| Compound | Space group | Case | Functional | Remark | Calculated energy gap [eV] | experiment |
|---|---|---|---|---|---|---|
| AgAuIr2Sn8 | I4/mmm | - | HSE06 | - | 0.00 | - |
| BaF6Sn | R-3m | - | DD-RSH-CAM+SOC | - | 11.86 | - |
| antifluorite Li2Te | Fm-3m | - | LC-ωPBE | - | 7.33 | - |
| AgMoPt | I4mm | at the lattice parameters of MoRhPt | r2SCAN | - | 0.00 | - |
| AsRuV | F-43m | - | M08-HX | - | 3.39 | - |
| Sr2Bi2O7 | Imma | -0.8% uniaxial strain along [001] | HSE06 | - | 1.80 | - |
| CuInS2 | R3m | - | TASK | - | 0.00 | CuInS2 (chalcopyrite, I-42d): band gap = 1.53 eV (single crystal, 300 K, spectroscopic ellipsometry) |
| Ca2GeSiN4 | I-4 | - | HSE06 | - | 5.01 | - |
| ordered ZrS0.5SeTe0.5 | Pm | - | HSE06+D3(BJ) | doubtful: the gap is so narrow that the bands may be crossed or inverted | 0.05 | - |
| CrW4 | I4/m | - | HSE06 | - | 0.00 | - |
| ordered HfAuIn0.5Ga0.5 | P-4m2 | - | WC | - | 0.44 | - |
| Au3Cu5 | Cmmm | at 3 GPa | PBEsol | - | 0.00 | - |